1. HfAu [Pmma]: HSE (remark: doubtful: it includes the strain energy of another functional's geometry) formation energy -0.40 eV/atom
2. Pd$_{2}$CuZn$_{5}$ [I4/mmm]: MACE-MPA-0 (machine-learned potential) (remark: without LO-TO splitting) highest zone-center phonon 204 cm-1
3. Y$_{3}$Ag$_{4}$InS$_{8}$ [C2/m]: r²SCAN hole mass (harmonic mean over directions) 0.574 m_e
4. α-SnS [Pnma], -2% [001] uniaxial strain: r²SCAN longest distance from S to its first shell of neighbours 2.651 Å, mean transverse strain 0.606 %
5. VCo$_{3}$S$_{4}$ [P-43m]: SCAN (remark: doubtful: it includes the strain energy of another functional's geometry) formation energy -0.53 eV/atom
6. HgBr$_{2}$ [P3m1]: optB88-vdW volume 30.2 Å³/atom [experiment: HgBr2 (Cmc21): volume 32.73 Å³/atom (diffraction)]
7. In3GaN3Sb [R3m]: r²SCAN density of states within about 0.2 eV of the Fermi level 0.142 states/eV per atom
8. V$_{2}$Ru [I4/mmm]: PET-OMAD-S (machine-learned potential) elastic constant C44 101.4 GPa, Poisson's ratio (Hill average) 0.310, longitudinal speed of sound in a polycrystal 6.489 km/s, transverse speed of sound in a polycrystal 3.402 km/s, elastic Debye temperature 482.3 K